Formula; Space group; Method; Atomic volume [Å³/atom]; measured
α-Sr₃P₂O₈; R-3m; BEEF-vdW; 13.4; volume 12.76 Å³/atom (300 K, diffraction)
tetragonal Au₂Tm; I4/mmm; vdW-DF2; 22.7; volume 19.69 Å³/atom (diffraction)
EuSe2; I4/mcm; vdW-DF3-opt2; 25.1; -
cubic SnNiCu₂; Fm-3m; vdW-DF-cx; 13.5; volume 13.26 Å³/atom (diffraction)
honeycomb IrLi₂O₃; -; HSE06+D3; 8.6; -
tetragonal HgPt; P4/mmm; PBEsol; 17.2; volume 16.88 Å³/atom (diffraction)
orthorhombic TaCaO₂N; Pmc2₁; revPBE+D3; 12.2; -
CdSb-type ZnAs; -; r²SCAN-L; 19.6; volume 19.49 Å³/atom (300 K, diffraction)